Calculated properties

Q: What does PET-OMat (a learned potential that was trained on PBE), at its own relaxed structure and not DFT's give for AlB2-type ScB2 [P6/mmm]?
A: The formation energy from the elements is -0.83 eV per atom.
Experiment gives it a formation enthalpy of -63.3 kcal/mol (298 K).

Task: estimate the LC-ωPBE result for YAG (Al₅O₁₂Y₃) [Ia3̄d, cubic] (on the r2SCAN structure).
Answer: calculated minimum vertical gap between the valence and conduction bands 11.89 eV
Measurements on Al5O12Y3 (Ia-3d) find a band gap of 8.0 eV.

Task: estimate the HSE06+D3 result for 2H-S₂Sn [P3̄m1, trigonal].
Answer: V/N 21.8 Å3/atom

Q: What does r2SCANh give for IrSb3 [Im-3] (on the r2SCAN structure)?
A: The calculated VBM–CBM gap is 0.75 eV.

Task: estimate the r2SCAN+D3 result for rhombohedral Bi.
Answer: C33 32.7 GPa, C44 15.8 GPa and C66 27.4 GPa
Experiment gives Bi (R-3m) a C33 of 38.2 GPa (single crystal, 298 K, adiabatic), a C44 of 10.8 GPa (single crystal) and a C66 of 17.65 GPa (trigonal, single crystal).

Task: estimate the MS2 result for tetragonal OSTh [P4/nmm, tetragonal].
Answer: a-axis length 3.953 angstrom and cell length c 6.736 angstrom
Experimentally, it has a = 3.96, c = 6.73 Å (PbFCl type).

Q: What does optB88-vdW give for BaCuTeF [P4/nmm]?
A: The formation energy from the elements is -2.06 eV per atom.

Q: What does HSE06 with spin-orbit coupling give for monoclinic BiO₁₂P₃Pb₃ [Cc, monoclinic] (on the r2SCAN structure)?
A: The calculated minimum vertical gap between the valence and conduction bands is 4.24 eV.